First-principles data

According to r2SCAN, Pd2AuAl (space group P4/mmm) has a calculated electronic band gap of 0.00 eV.
According to HSE06, Rh4Ru (space group R-3m) has an E_f of 0.02 eV/atom.
According to LDA, PtAgCuAl (space group Pmmm) (+2.25% shear strain between [010] and [100]) has a D(E) averaged from about 0.2 eV below to about 0.2 eV above E_F of 0.367 states/eV per atom, an average v_F of 7.076 10⁵ m/s, a strain energy of 2.420 meV/atom and a τ of 2.411 GPa.
At the r2SCAN+D3(BJ)-ATM level, C8H6N2O2Se4 (space group P-1) (on the lattice of C8H6N2O2S4) shows a hole effective mass m_h* harmonically averaged over directions of 0.418 m_0.
According to HSE06, YTaN2O (space group Pmc21) has a longest center-to-vertex distance in the N coordination polyhedron of 2.096 Å.
At the HSE06 level, SrPbMgH6 (space group P3m1) (on the lattice of BaSrMgH6) shows a calculated direct gap E_g,dir of 3.275 eV, a Hill-averaged shear modulus G_H of 15.65 GPa, a VRH Young's modulus of 37.68 GPa, an elastic modulus C11 of 54.95 GPa, an elastic modulus C12 of 8.32 GPa and an elastic modulus C13 of 6.64 GPa.
According to PBEsol, TiAu6Al6 (space group Immm) has a D(E) averaged from about 0.4 eV below to about 0.4 eV above E_F of 0.403 states/eV per atom.
According to PBEsol, KLiZnS2 (space group I-4m2) has an E_f of -1.15 eV/atom.
Experiment gives FeSi2 (Cmce) a volume of 12.54 Å³/atom (diffraction). According to r2SCAN+rVV10, FeSi2 (space group Cmce) has a cell volume per atom of 12.2 Å³ per atom.
According to rev-vdW-DF2, Mo3TiSe4Te4 (space group Pm) has an E_f of -0.52 eV/atom.
Experimentally, C7H3IN4 (P21) has a = 4.325, b = 6.907, c = 13.398 Å (100 K, X-ray diffraction, on the paper's own axes). According to r2SCAN+D3(BJ), C7H3IN4 (space group P21) has an a of 4.336 Å, a lattice parameter b of 6.903 Å, a c-axis lattice parameter of 13.22 Å, a density of 2.285 g/cm³, an average nearest-neighbor distance of 1.262 Å and a β (conventional cell) of 97.30 °.
At the SevenNet-0 (machine-learned potential) level, lead monoxide (PbO) (space group F-43m) (remark: doubtful: it includes the strain energy of another functional's geometry) shows a relative energy E_rel (reference: P4/nmm structure) of 200.2 meV/atom.